compound & symmetry & case & theory & remark & result & expt. \\
\hline
cubic Mn23C6 & Fm-3m, no. 225 & - & DFT (PBEsol) & doubtful & unit-cell parameter a 10.24 Å; volumetric mass density 8.256 g/cm^3; mean NN distance 2.069 Å; distance from carbon to the closest atom in its first coordination shell 2.027 Å; maximum first-shell C–neighbour separation r_max 2.044 Å & a = 10.61 Å (Cr23C6 type, X-ray diffraction), density = 7.53 g/cm³ (X-ray density) \\
orthorhombic Ni4Pd5 & Immm, no. 71 & ISPIN = 1 & DFT (PBEsol) & - & average volume per atom 13 Å3/atom & - \\
double perovskite ZnUBa2O6 & - & (001) in-plane biaxial strain of +3% & DFT (PBEsol) & without LO-TO splitting & maximum zone-center phonon frequency (no LO-TO splitting) 729 cm^-1 & unstrained ZnUBa2O6 (Fm-3m): highest zone-centre phonon = 762 cm⁻¹ (powder, Raman) \\
trigonal AlTa2Ti3C2 & P3m1, no. 156 & - & DFT (PBEsol) & - & bulk elastic modulus 167 GPa & - \\
hexagonal Ru2Ta & P6_422, no. 181 & under 2 GPa pressure & DFT (r2SCAN) & - & average volume per atom 15 Å3/atom & - \\
InSbSe2 & R3m & - & AFQMC & - & energy of cohesion 2.963 eV per atom & - \\
tetragonal Ni4Pt3Mn & P4/mmm, no. 123 & +1% (001) biaxial strain, out-of-plane dimension fixed & DFT (r2SCAN) & not the ground state & average DOS within approximately ±0.2 eV of the Fermi level 0.793 states/eV per atom; spin polarisation of the electronic states near the Fermi level -58.20 %; largest on-site spin moment 3.821 μ_B; M_orb for the most magnetic atomic species 0.010 μ_B; energy relative to the unstrained structure 3.505 meV atom⁻¹; half-trace of the in-plane stress tensor (compression negative) 4.394 GPa & - \\
tetragonal ordered PbS0.4Se0.2Te0.4 & I4mm, no. 107 & under 1.5 GPa pressure & DFT-LDA & - & calculated VBM–CBM gap 0.4 eV & - \\